First-principles data

C11H7N (P2_1) by r2SCAN+D3(BJ) => shortest distance from H to its first shell of neighbours 1.081 Å, longest distance from H to its first shell of neighbours 1.084 Å
Ag3AsO4 (silver arsenate) (P-43n), at p = 8 GPa by HSE06 (remark: doubtful) => theoretical smallest direct gap 1.257 eV; vs expt.: Ag3AsO4 (P-43n) at ambient pressure: band gap 1.55 eV (powder, diffuse reflectance)
Ga2Cu3Au3 (Pmmm) by PET-OMat-S (machine-learned potential) => formation energy -0.10 eV per atom
MoCa2SeO8 (I-4) by PBEsol => volume 12.5 Å³ per atom
NiVZr2Ge2 (P-4m2) by r2SCAN (remark: doubtful) => formation energy -0.69 eV per atom
AgNa2F3 (P-3m1) by PBEsol0 => theoretical smallest direct gap 4.604 eV
Cu8SiGe3S12 (P1) by PBEsol => electron effective mass 0.20 electron masses
CsAsF4 (cesium tetrafluoroarsenate(III)) (C2) by PBEsol => electron effective mass 1.51 electron masses
C4H12Br4FeP (F-43m), +2% biaxial strain in the (001) plane, other dimensions held by TASK => magnetic moment 0.23 μB per atom
LaSc2ZnN (P4/mmm) by PBEsol+U+D3(BJ) => volume 18.8 Å³ per atom
SnCdPb2S4 (R-3m) by r2SCAN => bulk modulus 63 GPa
PdCoCaGe2 (I-4m2) by PET-OMat-S (machine-learned potential) (remark: without LO-TO splitting) => highest zone-center phonon 246 cm⁻¹
P2S2Se (R-3m) by LDA => volume 18.1 Å³ per atom
NiZnO2 (Pmmm) by HSE06 => electron effective mass 0.26 electron masses
BiNbO4 (bismuth niobate) (C2/c), (010) plane strained biaxially by -0.75% by r2SCAN => energy relative to the unstrained cell 1.545 meV/atom, mean in-plane stress, positive in tension -2.280 GPa
NiLa2O4 (I4/mmm), +4.5% axial strain along [001] at fixed cross-section by PBEsol (remark: not the ground state) => density of states within about 0.2 eV of the Fermi level 0.349 states/eV per atom, spin polarisation near the Fermi level -70.10 %, largest spin moment on one atom 0.275 μB; vs expt.: unstrained NiLa2O4 (P42/ncm): ordered moment 1.7 μB (for Ni, roughly)
Co2NbSb (Fm-3m) by r2SCAN => density of states within about 0.2 eV of the Fermi level 0.603 states/eV per atom, mean Fermi velocity 2.320 10⁵ m/s, spin polarisation near the Fermi level 31.97 %, largest spin moment on one atom 1.522 μB
ZrU2 (P6/mmm) by LDA+SOC => theoretical band gap 0.00 eV
PtZr3Hf3Sb2 (P-62m), (11-20) plane strained biaxially by +0.5% by rMS-RPBEl => density of states within about 0.2 eV of the Fermi level 0.624 states/eV per atom
2H delafossite silver aluminate, +2.4% biaxial strain in (11-20), no Poisson relaxation by r2SCAN => median energy of the optical transitions 5.054 eV, energy relative to the unstrained cell 17.05 meV/atom, mean in-plane stress, positive in tension 10.02 GPa
CuGeBiSe (R3m) by MACE-MPA-0 (machine-learned potential) => lowest optical phonon at the zone centre (negative if imaginary) 35.80 cm⁻¹
PbGa2CdAs4 (I-42m) by PBEsol => lowest optical phonon at the zone centre (negative if imaginary) 49.07 cm⁻¹
Ta2MnFeIr2Al2 (P-4m2) by LDA => magnetic moment 0.12 μB per atom
KAsS3 (Immm) by LDA => formation energy -0.62 eV per atom
BiAgRbCs (P2_1/m) by HSE06 => mean distance from the Bi site to its 2 nearest neighbours 2.791 Å
C18H16N2O4 (P-1), at p = 4.5 GPa by r2SCAN+D3(BJ) => lattice constant a 5.554 Å, lattice constant b 7.092 Å, lattice constant c 8.307 Å, density 1.741 g/cm³, mean distance to the nearest neighbour 1.124 Å, shortest distance from H to its first shell of neighbours 1.076 Å; vs expt.: C18H16N2O4 (P-1): a = 5.741, b = 8.219, c = 8.838 Å (single crystal, 293 K, single-crystal X-ray diffraction, on the paper's own axes)
AlB2-type chromium diboride (P6/mmm), (0001) plane strained biaxially by +3% by BEEF-vdW => magnetic moment 0.54 μB per atom
Sr3Sb2O8 (R-3m), (0001) plane strained biaxially by +2% by PET-OMAD-S (machine-learned potential) => energy relative to the unstrained cell 4.089 meV/atom, mean in-plane stress, positive in tension 2.059 GPa
Pt3Mo (Pm-3m), (001) plane strained biaxially by +0.75% by AM05 => density of states within about 0.2 eV of the Fermi level 1.246 states/eV per atom, mean Fermi velocity 2.906 10⁵ m/s, spin polarisation near the Fermi level 8.15 %, largest spin moment on one atom 1.104 μB, energy relative to the unstrained cell 1.623 meV/atom, mean in-plane stress, positive in tension 2.478 GPa
Ge2H8N2 (P2_1/c), at p = 2 GPa by r2SCAN+D3(BJ) => electron effective mass 0.61 electron masses
LaScO3 (lanthanum scandate) (P3m1) by GW (G0W0@PBE) => theoretical smallest direct gap 5.635 eV; vs expt.: LaScO3 (Pnma): band gap 6.0 eV (onset of optical conductivity)
V2Mn3CoPb2 (R3m) by r2SCAN => bulk modulus 199 GPa